Computed values

At the WC level, Ga5N2P2As [Imm2] (under uniaxial strain of +1% in the [010] direction) shows a calculated E_gap of 0.52 eV.

According to r²SCAN+D3(BJ), CH7N7O4 [Pc] has a calculated E_gap of 2.61 eV.

At the r²SCAN level, Hg6S5Te [R3] shows a calculated E_gap of 0.00 eV.

In experiments on unstrained NbN (δ, cubic, Fm-3m), the band gap is 0 eV (a metal, no gap). According to HISS+SOC, δ′-niobium nitride (uniaxially strained by +3% along [11-20], zero transverse strain) has a calculated E_gap of 0.00 eV.

At the optB86b-vdW level, C7H10NO5P [P-1] (at 2 gigapascals) shows a calculated E_gap of 3.29 eV.

At the HSE12s level, Zr2WTi2C5 [R-3m] (at 8 gigapascals) shows a calculated E_gap of 0.00 eV.

At the HSE03 level, AuGe4BiSb4 [P2] (at 3 gigapascals) shows a calculated E_gap of 0.00 eV.

At the MS0 level, CoNi3 [P4/nmm] shows a calculated E_gap of 0.00 eV.

According to TM, L21 TiCu2Al (+1.2% isotropic strain within the (111) plane) has a calculated E_gap of 0.00 eV.

According to HSE, GaB2NSb2 [P3m1] has a calculated E_gap of 0.00 eV.

At the HSE level, ScBi3Ru2O9 [C2/m] (remark: doubtful: the run may have ended in a false, metastable or unconverged electronic or spin state) shows a calculated E_gap of 0.00 eV.

At the HSE level, Sr2SiH8 [C2/m] shows a calculated E_gap of 3.77 eV.

According to r²SCAN0, CdB2O4 (cadmium metaborate) [I4/m] (using the MgB2O4 cell parameters) has a calculated E_gap of 5.65 eV.

At the GGA-PBEsol level, Ag5Ni3 [Amm2] shows a calculated E_gap of 0.00 eV.

According to GW (G₀W₀@r²SCAN), Mo3S5Se [R3] (using the Sn3S5Se cell parameters) has a calculated E_gap of 0.95 eV.

At the LDA level, GaSH [Amm2] shows a calculated E_gap of 1.76 eV.

According to N12, CsCl-type cobalt monosilicide (under uniaxial strain of +1.6% in the [001] direction) has a calculated E_gap of 0.00 eV.

According to HISS, a two-dimensional structure of USbAsO6 (ε_biax = +3% in plane) has a calculated E_gap of 4.59 eV.

At the HSE06+D3 level, CH4N2O [Pnma] shows a calculated E_gap of 6.90 eV.

At the GGA-PBEsol level, Sc3SnO2 [P6_3/mmc] (shear strain of +1.5% between the [0001] and [1-100] directions) shows a calculated E_gap of 0.00 eV.

According to SCAN0, C6H4BrNO [P21/c] (at 4 GPa) has a calculated E_gap of 4.79 eV.

At the rev-vdW-DF2 level, NiN4H6O4 [C2/m] (at 6 gigapascals) (remark: doubtful: two programs disagree under rev-vdW-DF2) shows a calculated E_gap of 1.17 eV.

At the r²SCAN level, La4PdPt3Si4 [C2] shows a calculated E_gap of 0.00 eV.

At the GGA-PBEsol level, Pb3ZnS4 [P4/mmm] (remark: doubtful: the gap is so narrow that the bands may be crossed or inverted) shows a calculated E_gap of 0.08 eV.

According to MS2, Zr3NbAl2C2 [P3m1] has a calculated E_gap of 0.00 eV.

According to GGA-PBEsol, a sheet of B2NSb (+0.75% biaxial strain in its plane) (remark: doubtful: the gap is so narrow that the bands may be crossed or inverted) has a calculated E_gap of 0.11 eV.

At the HSE level, Pd2Ni3GeSi3 [Amm2] shows a calculated E_gap of 0.00 eV.

According to LDA, AsCl5 (arsenic pentachloride) [P6_3/mmc] (using the SbCl5 cell parameters) has a calculated E_gap of 0.85 eV.

According to LAK, BaSc2FeO6 [R-3] has a calculated E_gap of 0.85 eV.

In experiments on unstrained TeO2 (Pbca), the optical gap is 3.7 eV (optical absorption). At the HSE06+D3 level, beta-tellurium dioxide (under uniaxial strain of -0.8% in the [001] direction) shows a calculated E_gap of 3.44 eV.

In the lab, unstrained InSb (zincblende, F-43m) shows a band gap of 0.17 eV (300 K). At the rev-vdW-DF2 level, InSb (indium antimonide) [P-6m2] (using the InBi cell parameters) shows a calculated E_gap of 0.00 eV.

According to r²SCAN, Ag4Cd2Si2SeSTe6 [P1] has a calculated E_gap of 0.55 eV.